Crystal; Symmetry; System; Functional; Remark; Result; measured
amorphous phase of In-Ga-Zn-O with 3:1:1 cation stoichiometry; -; "O atom (bonded to 3 In; 3.70 Å from the defect) at an O vacancy (charge 0; the missing O was bonded to 2 In and 1 Zn; nearest metals In at 1.7 Å, Zn at 1.8 Å, In at 1.9 Å, In at 3.3 Å and Zn at 3.3 Å)"; DFT (r2SCAN); "such values missed their lab check; a learned potential made the glass; it may ionize in a larger cell; includes a lasting rearrangement of the glass"; "quadrupole coupling C_Q of ¹⁷O -4.29 MHz; field-gradient asymmetry η 0.84"; -
amorphous-phase InGaZnO4; -; "O atom (bonded to 2 Ga and 1 Zn; 3.45 Å from the defect) at interstitial H (charge -1; as a hydroxyl; nearest metals Ga at 2.3 Å, In at 2.4 Å, Ga at 2.4 Å, Ga at 2.6 Å and In at 3.0 Å)"; LAK on r2SCAN geometries; "such values missed their lab check; a learned potential made the glass; metals trap two of the electrons, and in HSE06 such forms are almost never as stable as charge +1; includes a lasting rearrangement of the glass"; quadrupole coupling C_Q of ¹⁷O 4.42 MHz; -
GaN; P63mc; ordered alloy with Sc on 1 of 2 Ga sites, wurtzite structure, neutral GaScN2 cell of symmetry P3m1, Sc fills whole (0001) planes, in tension along [0001], other stresses relaxed; RPBE; -; "true tensile stress (at 1% tensile strain) 1.41 GPa; true tensile stress (at 2.5% tensile strain) 3.74 GPa; true tensile stress (at 5% tensile strain) 7.88 GPa; true tensile stress (at 7.5% tensile strain) 12.2 GPa; true tensile stress (at 10% tensile strain) 16.1 GPa; true tensile stress (at 12.5% tensile strain) 19.3 GPa"; -
aluminium nitride (AlN); -; Al on the N site (Al_N), charge -1, spin 1/2, about Cs symmetry, nucleus: Al with 4 N at 1.86 to 1.90 Å, 4.84 Å from the atom with the most spin, mean of 2 alike; r2SCAN on HSE06 geometries; -; "quadrupole coupling eQVzz/h of ²⁷Al 2.73 MHz; net spin on the atom (in its Voronoi cell) 0.008 electrons"; -
the aqueous oxidation of the Ge-Si bond of GeH2(SiH3)-SiH3 (a cluster model of SiGe) by H2SO5; -; 3 further explicit waters, etchant at 1 mol/L, its parts already together, one-step oxidation; ωB97M-V/SMD//B3LYP-D4; "this method missed its lab check; ωB97M-V's barriers for Ge and SiGe are far above those from measured etch rates"; "gas-phase electronic part of the Gibbs energy barrier at 25 °C 62.6 kJ/mol; continuum solvation part of the Gibbs energy barrier at 25 °C 20.7 kJ/mol; zero-point part of the Gibbs energy barrier at 25 °C -2.0 kJ/mol; thermal enthalpy part of the Gibbs energy barrier at 25 °C 2.7 kJ/mol; entropic (-TΔS) part of the Gibbs energy barrier at 25 °C 46.4 kJ/mol"; -
hydroxylated monoclinic HfO2(-111), with 2.3 terminal OH and 2.3 bridging OH per nm²; -; "reaction O-Hf(C5H5)(NMe2)2* + OH → O-Hf(C5H5)(NMe2)(OH)* + NMe2 (ligand's substitution by a radical; following O-H* + HfCp(NMe2)3 → O-Hf(C5H5)(NMe2)2* + HNMe2; the grafted Hf is bonded to two O of the surface), 1.31 nm² cell"; r2SCAN+rVV10; not checked against measurements; reaction energy (from the separated reactants to the separated products) -2.24 eV; -
YPd2Si2; I4/mmm; -; DFT (r2SCAN); -; "lattice constant a 4.1348 Å; lattice constant c 9.9264 Å"; a = 4.128, c = 9.857 Å (powder, X-ray diffraction)
SiO2/Si(001) (model 3); -; Si dangling bond (backed by three Si, a model of the Pb1 centre) near the interface, 1.1 Å into the Si from interface 1; hybrid DFT (HSE06); "one site in one model; this method failed its lab check"; "vertical level above valence band of Si (charge 0 to -1) 1.37 eV; relaxation energy after the vertical transition (charge 0 to -1) 0.29 eV; vertical level above valence band of Si (charge -1 to 0) 0.63 eV; relaxation energy after the vertical transition (charge -1 to 0) 0.45 eV; mass-weighted displacement ΔQ between the charge states (0/-1) 2.9 amu^½ Å"; -
gas-phase dissociative electron attachment e⁻ + PhSH → Ph + SH⁻; -; parent molecule: benzenethiol; ωB97M-V//ωB97X-D3(BJ); not checked against measurements; thermochemical threshold energy at 0 K 1.48 eV; -
gaseous XeF; -; name: xenon monofluoride; ωB97M-V//ωB97X-D3(BJ); spin-contaminated; "Xe 5p share of the orbital emptied by vertical ionization 88 %; F 2p share of the orbital emptied by vertical ionization 11 %; root-mean-square radius of the orbital emptied by vertical ionization 1.5 Å"; -
4H-carborundum; -; complex formed by N substituting for C and a C-site vacancy (N_C–V_C), 4H polytype, charge +1, on the C site with 4 Si at 1.89 Å and the C site with 4 Si at 1.88 to 1.90 Å, atom: Si with 2 C at 1.86 to 1.97 Å and 1 N at 1.90 Å, 1.8 Å from the defect; r2SCAN ΔSCF; "such values missed their lab check; the frozen core may make Si's shifts 10 to 20% too large"; "core-level Si 2p binding-energy shift (relative to the same site in the perfect crystal) 0.50 eV; core-level Si 2p binding-energy shift (relative to the mean over Si's sites in the perfect crystal) 0.49 eV; initial-state part of the Si 2p shift (relative to the same site in the perfect crystal) 1.01 eV; final-state (screening) part of the Si 2p shift (relative to the same site in the perfect crystal) -0.51 eV"; -
Si(100)-(2×1) with every dimer capped by one NH2 and one H, the NH2 groups aligned on one side of the row; -; "O atom (in C2H4O2; bonded to C, and to Si of the surface) of reacted acetic acid (inserted into a surface Si-Si bond), coverage 0.85 per nm²"; r2SCAN on r2SCAN+rVV10 geometries; other products may be lower; "Bader charge of O (ground state) -1.40 e; Bader charge of O (with the core hole, counting its charge) -0.82 e; adsorbate's gain of Bader electrons with the core hole (which overstates the charge transfer) 0.31"; -
amorphous Al2O3 with 7.2 F per nm²; -; F atom (bonded to C, and to Al of the surface) of intact adsorbed CHF3, coverage 0.90 per nm²; r2SCAN ΔSCF on r2SCAN+rVV10 geometries; "not checked against measurements; one small patch, and a learned potential made the glass; the surface is metastable, as it has a lower form"; "core-level F 1s binding-energy shift (relative to F bonded to C in gaseous CHF3) 0.37 eV; initial-state part of the F 1s shift (relative to F bonded to C in gaseous CHF3) 1.95 eV; final-state (screening) part of the F 1s shift (relative to F bonded to C in gaseous CHF3) -1.58 eV"; -
amorphous phase of In-Ga-Zn-O with 1:1:2 cation stoichiometry; -; O atom (neighbours Ga at 1.82 Å (which has 4 O), Zn at 1.93 Å (4 O), In at 2.29 Å (6 O)), defect-free, quenched sample 4, 1 eV broadening, energy scale calibrated to ZnO's measured peak; r2SCAN with a full core hole; "not checked against measurements; a learned potential made the glass"; "peak cross-section of the O K-edge absorption (1st of 2 peaks) 1.06 Mb; peak cross-section of the O K-edge absorption (2nd of 2 peaks) 0.40 Mb"; -
LaRh3; R-3m; r2SCAN structure; r2SCAN + spin-orbit coupling; -; "product ρλ of resistivity and mean free path (constant mean free path, along a) 11.8 ×10⁻¹⁶ Ω m²; product ρλ of resistivity and mean free path (constant mean free path, along c) 14.8 ×10⁻¹⁶ Ω m²; product ρλ of resistivity and mean free path (constant mean free path, from the conductivity's mean over directions) 12.6 ×10⁻¹⁶ Ω m²"; -
α-quartz silicon(IV) oxide; -; C substituting for O (C_O), charge +2, C1 symmetry, local vibrational mode: the only one found about its light atoms, mainly a stretch of O-C; RPBE at r2SCAN's lattice; "its lab check passed, but had no case like this; further local modes may be missing"; harmonic wavenumber 1440 cm-1; -